Q: What does PET-MAD-S 1.6 (machine-learned potential) give for monoclinic In8SSe3 (space group Cm)?
A: The average volume per atom is 26.4 Å^3/atom.

Q: What does PET-OMat-S (machine-learned potential) give for monoclinic Au3CoCu2Sn6 (space group C2/m)?
A: The average volume per atom is 21.0 Å^3/atom.

Q: What does PET-OMat-S+D3(BJ) (machine-learned potential) give for monoclinic CdPSSe2 (space group C2/m)?
A: The average volume per atom is 23.7 Å^3/atom.

Task: estimate the DFT-PBEsol result for orthorhombic PtTe2 (space group Pnma).
Answer: average volume per atom 24.6 Å^3/atom
When PtTe2 (P-3m1) is measured, the volume is 24.43 Å³/atom (diffraction).

Task: estimate the DFT-r2SCAN result for rhombohedral AgCuF6 (space group R-3).
Answer: average volume per atom 12.5 Å^3/atom

Task: estimate the PET-OMAD-S+D3(BJ) (machine-learned potential) result for orthorhombic Rb3Se3TaTe (space group Cmc2_1).
Answer: average volume per atom 33.8 Å^3/atom

Task: estimate the DFT (LDA) result for tetragonal BaCa2PSb (space group P4mm).
Answer: average volume per atom 35.7 Å^3/atom

Task: estimate the DFT-r2SCAN result for Zr6Al2InN3 (space group Cmcm).
Answer: average volume per atom 16.8 Å^3/atom

Task: estimate the PET-OMat-S (machine-learned potential) result for tetragonal Ag2LaSi2 (space group I4/mmm).
Answer: average volume per atom 19.9 Å^3/atom
In experiments on it, the volume is 19.63 Å³/atom (diffraction).

Task: estimate the DFT-r2SCAN result for tetragonal CdSn4Te5 (space group I4/m).
Answer: average volume per atom 31.4 Å^3/atom

Task: estimate the DFT-PBEsol result for monoclinic Ag2F5Pd (space group C2/c).
Answer: average volume per atom 14.1 Å^3/atom

Task: estimate the HSE06+D3 result for monoclinic Cl2Ti (space group Cm).
Answer: average volume per atom 19.1 Å^3/atom

Task: estimate the rev-vdW-DF2 result for monoclinic Cu4SSb4Se3Te4 (space group Pm).
Answer: average volume per atom 25.6 Å^3/atom

Q: What does PET-OMat-S (machine-learned potential) give for tetragonal GaMg4Zn (space group P4/mmm)?
A: The average volume per atom is 20.3 Å^3/atom.

Q: What does DFT-PBEsol give for monoclinic Au3La2Ni3Pd (space group Cm)?
A: The average volume per atom is 17.4 Å^3/atom.

Q: What does DFT-PBEsol give for monoclinic CoNiPdPt3Si6 (space group Pm)?
A: The average volume per atom is 13.2 Å^3/atom.